Calculated properties

SCAN predicts that AuCuI2 (No. 156) (remark: doubtful: it includes the strain energy of another functional's geometry) has an enthalpy of formation of -0.1 eV atom⁻¹.
PET-MAD-S 1.6 (machine-learned potential) predicts that stannite Cu2HgSnSe4 has an enthalpy of formation of -0.3 eV atom⁻¹.
PET-OMat-S (machine-learned potential) predicts that LaYRu6Si4 (Pmmm) (-3% biaxial strain in the (010) plane) has a cell volume per atom of 16 Å3/atom.
LDA+SOC gives a nanosheet of YTe3 a work function φ of 5.0 eV.
PBEsol predicts that a sheet of TaS2 (+1% biaxial strain in its plane) has a D(E) averaged from about 0.2 eV below to about 0.2 eV above EF of 0.541 states/eV per atom.
PBEsol predicts that SrFe2P2 (No. 139) has a cell volume per atom of 16 Å3/atom.
r2SCAN gives KSrCO3F (No. 187) (+4.5% uniaxial strain parallel to [0001]) a lowest optical phonon frequency at Γ (imaginary shown as negative) of 73.81 cm-1, a direction-averaged optical dielectric constant of 2.218, an isotropically averaged refractive index n(λ → ∞) of 1.489 and an optical birefringence (extraordinary minus ordinary) of -0.110. As measured, unstrained KSrCO3F (P-6m2) has a size of the birefringence of 0.1049 (at 1064 nm, refractive indices measured at five wavelengths).
PBE gives Tb2CoGa8 (No. 123) an enthalpy of formation of -0.5 eV atom⁻¹.
HSEsol predicts that cubic PbTiO3 (Pm-3m) (at 4 GPa) has a calculated E_gap of 2.7 eV.
PBE gives Mn3Fe3GaBi (P-6m2) (-2% uniaxial strain along [0001]) a D(E) averaged from about 0.2 eV below to about 0.2 eV above EF of 0.805 states/eV per atom, a spin polarization P close to the Fermi level of 18.49 %, a maximum local spin moment of 1.993 Bohr magnetons, a ΔE vs. the undeformed cell of 3.286 meV per atom and a tension-positive uniaxial stress of -4.356 GPa.
PBEsol predicts that Pd3Ag3Sn2 (Pmm2) has an enthalpy of formation of -0.3 eV atom⁻¹.
PBE+D3(BJ) predicts that GaB5N4P2 (No. 38) (under 0.5 GPa) has a distance from N to its farthest first-shell neighbor of 1.590 Å and a ΔV/V of -1.678 %.
PBEsol gives Zn6GaAl3O12 (No. 8) (ε_biax = +2% in the (001) plane) an effective mass of electrons of 0.24 mₑ.
WC predicts that S (Pbam) (+2% uniaxial strain along [001]) has a D(E) averaged from about 0.2 eV below to about 0.2 eV above EF of 0.503 states/eV per atom and an average electron speed at the Fermi level of 7.155 10⁵ m/s.
PBEsol predicts that SrCaTa2O6 (No. 44) (ε_biax = -2.4% in the (001) plane) has a D(E) averaged from about 0.2 eV below to about 0.2 eV above EF of 0.276 states/eV per atom, a ΔE vs. the undeformed cell of 13.07 meV per atom and a mean biaxial stress (tension positive) of -6.875 GPa.
PBE predicts that TaWS3Se (No. 156) (under biaxial strain of +1% in the (0001) plane, other dimensions fixed) has a calculated E_gap of 0.0 eV.